First-principles data

Li8GeO6 [P6_3cm], +4.5% uniaxial strain along [1-100]; r²SCAN; hole eff. mass (directional harmonic avg.) 2.344 m_e; strain energy 7.047 meV atom⁻¹; uniaxial stress (tension positive) 5.281 GPa
RuWO5 [Amm2]; GGA-PBEsol; atomic volume 13 Å³ per atom
Ba3ZrHf2O9 [P4/mmm]; GGA-PBEsol; atomic volume 14 Å³ per atom
W5Ge3 [P6_3/mcm], +1.5% biaxial strain in the (0001) plane; PET-MAD-S 1.6 (machine-learned potential); strain energy 9.583 meV atom⁻¹; mean biaxial stress (tension positive) 6.522 GPa
MgZn2O3 [Cm], +2.4% biaxial strain in the (100) plane; rigid-ion Morse (force field); atomic volume 12 Å³ per atom
Pb2AlTaO6 [Fm-3m]; GGA-PBE; atomic volume 12 Å³ per atom
C11b NbSi2; GGA-PBE; N(E) within ~0.2 eV of EF 0.314 states/eV per atom; average vF 6.737 10⁵ m/s
BC8 Si; GGA-PBEsol; volumetric mass density 2.590 g/cm3; mean nearest-neighbour (NN) spacing 2.336 Å; lattice constant a 6.604 Å; smallest separation between any silicon atom and another atom 2.336 Å; vs experimental value: density 2.559 g/cm³ (Si-III (gamma), cubic, metastable, after pressure release), a = 6.628 Å (polycrystal, X-ray diffraction)
GeSiC2 [P-4m2], -0.75% biaxial strain in the (001) plane; PBE+D3; theoretical electronic band gap 1.5 eV
Se [P3_121], +2.4% biaxial strain in the (0001) plane; revPBE+D3(BJ); wavenumber of the lowest-lying optical phonon at the Brillouin zone centre (negative if imaginary) 131.0 cm-1
Pb2TiSnO6 [Pmm2], +1.5% biaxial strain in the (100) plane; revPBE (remark: doubtful); hole eff. mass (directional harmonic avg.) 0.686 m_e
wurtzite AlP [P6_3mc]; GFN1-xTB (tight binding); elastic stiffness constant C44 30.78 GPa
Ga3Zn [Pm-3m], on the lattice of Au3Zn; GGA-PBEsol (remark: without LO-TO splitting); highest Γ-point phonon frequency 176 cm-1
In4PAs3 [I-42m]; GFN1-xTB (tight binding); Hill-averaged shear modulus GH 15.60 GPa; VRH Young's modulus 42.83 GPa; elastic stiffness constant C11 70.16 GPa; elastic stiffness constant C12 49.09 GPa; elastic stiffness constant C13 49.13 GPa; elastic stiffness constant C33 69.85 GPa
HfZrV2Si2Ge2 [Pmm2], -1.5% uniaxial strain along [001]; PET-OMAD-S (machine-learned potential); atomic volume 16 Å³ per atom
α-Bi2SeO5, -4.5% biaxial strain in the (100) plane; HSE; theoretical minimum direct band gap 4.007 eV